Q: What does BEEF-vdW give for NbNi2Ga in Immm?
A: The electronic density of states near the Fermi level (within about 0.4 eV) is 0.695 states/eV per atom.

Q: What does HSE06 hybrid DFT give for NiV in Pm-3m?
A: The electronic density of states near the Fermi level (within about 0.2 eV) is 0.394 states/eV per atom, the spin polarization P close to the Fermi level is 98.73 % and the largest local magnetic moment (spin contribution) is 1.808 Bohr magnetons.

Q: What does SevenNet-l3i5 (machine-learned potential) give for SnGe in Imm2 (remark: without LO-TO splitting)?
A: The top zone-centre optical mode is 215 cm^-1.

Task: estimate the MS1 result for PtTaZr in P4/nmm.
Answer: electronic density of states near the Fermi level (within about 0.2 eV) 0.740 states/eV per atom

Q: What does DFT (PBEsol) give for CaTa2O6 in P4/mmm?
A: The B0 is 212 GPa.

Task: estimate the DFT (PBEsol) result for CdMgO3Zn in Cm.
Answer: shear modulus (VRH average) 32.25 GPa, VRH-averaged elastic modulus E 88.88 GPa, Poisson's ratio (Voigt–Reuss–Hill average) 0.378, longitudinal sound speed in the polycrystalline material 5.571 km/s and transverse wave speed cT in a polycrystalline solid 2.469 km/s

Task: estimate the r²SCAN+rVV10 result for BiO6PbPt in P312 (+1.2% biaxial strain parallel to (0001)).
Answer: electronic density of states near the Fermi level (within about 0.2 eV) 0.312 states/eV per atom

Task: estimate the PET-OMat-S+D3(BJ) (machine-learned potential) result for AsS2 in C2/m (remark: without LO-TO splitting).
Answer: top zone-centre optical mode 488 cm^-1

Task: estimate the HSE06 hybrid DFT result for HfPdRhZn in I-4m2.
Answer: calculated energy gap 0.00 eV

Q: What does PET-OMat-S (machine-learned potential) give for BaIn2Ga2 in I4/mmm?
A: The shear modulus (VRH average) is 20.64 GPa, the VRH-averaged elastic modulus E is 52.77 GPa, the elastic stiffness coefficient c11 is 59.42 GPa, the elastic stiffness coefficient c12 is 28.95 GPa, the elastic stiffness coefficient c13 is 28.98 GPa and the elastic stiffness coefficient c33 is 64.53 GPa.

Q: What does PBEsol+D3(BJ) give for AsGaInP in Pmm2 (remark: doubtful: it includes the strain energy of another functional's geometry)?
A: The formation energy from the elements is -0.20 eV atom⁻¹.

Q: What does r2SCAN meta-GGA give for Ga4NP2Sb in P3m1 (-1% uniaxial deformation along [1-100])?
A: The frequency of the lowest Γ-point optical mode (negative values denote imaginary frequencies) is 47.18 cm^-1.

Task: estimate the r²SCAN+SOC result for CuIn5Y in P4/mmm.
Answer: electronic density of states near the Fermi level (within about 0.2 eV) 0.375 states/eV per atom

Q: What does r²SCAN+D3(BJ)-ATM give for F8MgY2 in C2/m (+3% uniaxial deformation along [010]) (remark: without LO-TO splitting)?
A: The top zone-centre optical mode is 618 cm^-1.

Task: estimate the r2SCAN meta-GGA result for CrMoN in P4/nmm.
Answer: average volume per atom 10.6 A^3/atom

Task: estimate the r²SCAN+SOC result for BaGa2LuPd2 in P-3m1.
Answer: formation energy from the elements -0.80 eV atom⁻¹

Q: What does HSE06 hybrid DFT give for La2O6ScY in P1?
A: The highest phonon frequency at q = 0 for the cell used in the calculation is 598.5 cm^-1 and the mixing energy relative to Y3ScO6 and La3ScO6 in the R-3 structure is 12.62 meV per atom.

Task: estimate the EAM (force field) result for CoPd3 in Pm-3m (remark: without LO-TO splitting).
Answer: top zone-centre optical mode 232 cm^-1

Q: What does PBEsol+D3(BJ) give for Cl6CsGeTl in P312?
A: The average electron effective mass is 1.60 mₑ.

Task: estimate the PET-OMat-S (machine-learned potential) result for Mg2S3SeZn2 in P3m1.
Answer: average volume per atom 22.5 A^3/atom

Task: estimate the DFT (PBEsol) result for AlGa2In3N6 in P3m1.
Answer: frequency of the lowest Γ-point optical mode (negative values denote imaginary frequencies) 52.97 cm^-1, isotropic average of the lattice thermal conductivity tensor at 300 K 50.33 W m⁻¹ K⁻¹, κL (⊥ c, 300 K) 63.07 W m⁻¹ K⁻¹ and orientation-averaged phonon thermal conductivity at 300 K for isotopically pure material 52.00 W m⁻¹ K⁻¹

Task: estimate the r²SCAN+D3(BJ)-ATM result for BaBeO4Si in Cm (remark: doubtful: it includes the strain energy of another functional's geometry).
Answer: formation energy from the elements -3.21 eV atom⁻¹

Task: estimate the r2SCAN meta-GGA result for orthorhombic perovskite BiInO3 in Pna21.
Answer: static εr 44.3
In experiments on BiInO3 (Pnma), the static permittivity is 45 (film, impedance analyser).

Q: What does r2SCAN meta-GGA give for B6FeTi2 in R-3m?
A: The ρ is 4.724 g/cm³, the nearest-neighbor distance averaged over all atoms is 1.943 Å, the unit-cell parameter a is 5.215 Å, the lattice constant c is 9.689 Å and the average Fe-site bond length (12 nearest neighbors) is 2.372 Å.

Q: What does rVV10 give for HgAlSBr in P3m1?
A: The hole effective mass mh* harmonically averaged over directions is 0.607 mₑ, the shear modulus (VRH average) is 11.23 GPa, the VRH-averaged elastic modulus E is 29.04 GPa, the elastic stiffness coefficient c11 is 66.20 GPa and the elastic stiffness coefficient c12 is 20.64 GPa.

Q: What does HISS give for AgBPd2 in R3m?
A: The electronic density of states near the Fermi level (within about 0.2 eV) is 0.199 states/eV per atom and the mean Fermi velocity ⟨vF⟩ is 8.937 10⁵ m/s.

Q: What does DFT-LDA give for IrRu5V2 in Amm2?
A: The electronic density of states near the Fermi level (within about 0.2 eV) is 1.329 states/eV per atom.

Q: What does PET-OMAD-S+D3(BJ) (machine-learned potential) give for 2H-S2W in P63/mmc (+2% uniaxial deformation along [11-20])?
A: The energy difference ΔE with respect to the unstrained lattice is 4.857 meV per atom and the uniaxial stress σ (positive in tension) is 4.685 GPa.

Task: estimate the DFT (PBEsol) result for IrRu2Si3 in P4/mmm.
Answer: elastic stiffness coefficient c33 405.7 GPa, elastic stiffness coefficient c44 107.0 GPa, orientationally averaged unscreened plasma frequency 5.564 eV, intraband plasma frequency ωp (E ∥ ab) 5.654 eV, ħω_p,c 5.380 eV and direction-averaged resistivity scaling figure of merit (ρ0λ) 11.49 10⁻¹⁶ Ω m²

Task: estimate the mBEEF result for Bi2GaInMg4N8 in Pm.
Answer: calculated direct band gap 0.767 eV

Task: estimate the WC result for BaCaTiSnO6 in F-43m (remark: doubtful).
Answer: average electron effective mass 3.04 mₑ

Task: estimate the HSE06 hybrid DFT result for Hg4ZnS3Se2 in R3m.
Answer: calculated energy gap 0.29 eV